Simulation summary

At the PBE+D3(BJ) level, SnMg₂Br₆ (C2/m, no. 12) (remark: without LO-TO splitting) shows a highest phonon wavenumber at q = 0 (without LO–TO splitting) of 287 1/cm.

At the SevenNet-l3i5+D3(BJ) (machine-learned potential) level, Sb₂STe₂ (R3m, no. 160) (remark: without LO-TO splitting) shows a highest phonon wavenumber at q = 0 (without LO–TO splitting) of 225 1/cm.

At the optB86b-vdW level, a two-dimensional structure of C (R3̄m, no. 166) (2 layers) (remark: without LO-TO splitting) shows a highest phonon wavenumber at q = 0 (without LO–TO splitting) of 1568 1/cm.

According to MEAM (force field), Ni₃CoFe₂ (C2, no. 5) (remark: without LO-TO splitting) has a highest phonon wavenumber at q = 0 (without LO–TO splitting) of 296 1/cm.

At the EAM (force field) level, Pd2Au3 (C2/m) (remark: without LO-TO splitting) shows a highest phonon wavenumber at q = 0 (without LO–TO splitting) of 156 1/cm.

According to DFT-PBE, PdPtSi₂ (P2₁/m, no. 11) (remark: without LO-TO splitting) has a highest phonon wavenumber at q = 0 (without LO–TO splitting) of 379 1/cm.

At the MACE-MPA-0 (machine-learned potential) level, Si₃Ge₂Sn (P3m1, no. 156) (remark: without LO-TO splitting) shows a highest phonon wavenumber at q = 0 (without LO–TO splitting) of 371 1/cm.

At the MACE-MPA-0 (machine-learned potential) level, Co₂W₂BP (Pmn2₁, no. 31) (remark: without LO-TO splitting) shows a highest phonon wavenumber at q = 0 (without LO–TO splitting) of 518 1/cm.

According to MACE-MPA-0 (machine-learned potential), Al₅Ag (C2/m, no. 12) (remark: without LO-TO splitting) has a highest phonon wavenumber at q = 0 (without LO–TO splitting) of 258 1/cm.

According to DFT-PBEsol, CoRuTa₂ (P4/mmm, no. 123) (remark: not the ground state; without LO-TO splitting) has a highest phonon wavenumber at q = 0 (without LO–TO splitting) of 167 1/cm.

At the DFT-PBEsol level, CoNiAl2 (Pmc21) (remark: without LO-TO splitting) shows a highest phonon wavenumber at q = 0 (without LO–TO splitting) of 431 1/cm.

According to PET-OMat-S (machine-learned potential), WSiC₂ (P6₃mc, no. 186) (remark: without LO-TO splitting) has a highest phonon wavenumber at q = 0 (without LO–TO splitting) of 802 1/cm.

According to SevenNet-l3i5 (machine-learned potential), TaMoGe2Si2 (C2/m) (remark: without LO-TO splitting) has a highest phonon wavenumber at q = 0 (without LO–TO splitting) of 387 1/cm.

At the PBE+D3(BJ) level, CdHfCl6 (R3) (remark: without LO-TO splitting) shows a highest phonon wavenumber at q = 0 (without LO–TO splitting) of 320 1/cm.

At the MACE-MPA-0 (machine-learned potential) level, TaP₄ (C2/c, no. 15) (remark: without LO-TO splitting) shows a highest phonon wavenumber at q = 0 (without LO–TO splitting) of 381 1/cm.

According to EAM (force field), Fe3Ni2 (Fmmm) (remark: without LO-TO splitting) has a highest phonon wavenumber at q = 0 (without LO–TO splitting) of 369 1/cm.

At the DFT-PBE level, RuWO₄ (Cmmm, no. 65) (remark: without LO-TO splitting) shows a highest phonon wavenumber at q = 0 (without LO–TO splitting) of 736 1/cm.

According to DFT-PBEsol, MgCaO₄ (P2₁/c, no. 14) (remark: without LO-TO splitting) has a highest phonon wavenumber at q = 0 (without LO–TO splitting) of 896 1/cm.

At the SevenNet-l3i5 (machine-learned potential) level, In₂Ni (I4/mcm, no. 140) (remark: without LO-TO splitting) shows a highest phonon wavenumber at q = 0 (without LO–TO splitting) of 192 1/cm.

At the PET-OMat-S (machine-learned potential) level, VTiO₄ (I4̄m2, no. 119) (remark: without LO-TO splitting) shows a highest phonon wavenumber at q = 0 (without LO–TO splitting) of 597 1/cm.

At the PBE+D3(BJ) level, GaAgBr₄ (C2/m, no. 12) (remark: without LO-TO splitting) shows a highest phonon wavenumber at q = 0 (without LO–TO splitting) of 228 1/cm.

At the MACE-MPA-0 (machine-learned potential) level, Fe3Co2Ni (Cmmm) (remark: doubtful: it relaxed to a cell whose proportions differ from the given one's by over 8%; without LO-TO splitting) shows a highest phonon wavenumber at q = 0 (without LO–TO splitting) of 249 1/cm.

At the MEAM (force field) level, NiFeMn (I4mm, no. 107) (remark: not the ground state; without LO-TO splitting) shows a highest phonon wavenumber at q = 0 (without LO–TO splitting) of 245 1/cm.

At the SevenNet-l3i5 (machine-learned potential) level, Ti₃Zr₂N₅ (C2/m, no. 12) (remark: without LO-TO splitting) shows a highest phonon wavenumber at q = 0 (without LO–TO splitting) of 597 1/cm.

In experiments on AgGaO2 (3-layer polytype, R-3m), the highest zone-centre phonon is 674 cm⁻¹ (powder, Raman). According to MACE-MPA-0 (machine-learned potential), AgGaO2 (I-42d) (remark: without LO-TO splitting) has a highest phonon wavenumber at q = 0 (without LO–TO splitting) of 670 1/cm.

At the DFT-PBE level, RuZnB4 (Pmm2) (remark: without LO-TO splitting) shows a highest phonon wavenumber at q = 0 (without LO–TO splitting) of 821 1/cm.

At the SevenNet-0 (machine-learned potential) level, CuCo (P6₃/mmc, no. 194) (remark: without LO-TO splitting) shows a highest phonon wavenumber at q = 0 (without LO–TO splitting) of 250 1/cm.

According to PET-OMAD-S (machine-learned potential), MgCaC₄ (Cm, no. 8) (remark: without LO-TO splitting) has a highest phonon wavenumber at q = 0 (without LO–TO splitting) of 1869 1/cm.

According to PET-OMat-S (machine-learned potential), InBNP (R3m) (remark: without LO-TO splitting) has a highest phonon wavenumber at q = 0 (without LO–TO splitting) of 947 1/cm.

According to SevenNet-0 (machine-learned potential), NiPtV (Imm2, no. 44) (remark: without LO-TO splitting) has a highest phonon wavenumber at q = 0 (without LO–TO splitting) of 217 1/cm.

At the MACE-MPA-0 (machine-learned potential) level, WTaGe₂Si₂ (Amm2, no. 38) (remark: without LO-TO splitting) shows a highest phonon wavenumber at q = 0 (without LO–TO splitting) of 289 1/cm.

According to EAM (force field), FeW3 (Fm-3m) (remark: without LO-TO splitting) has a highest phonon wavenumber at q = 0 (without LO–TO splitting) of 228 1/cm.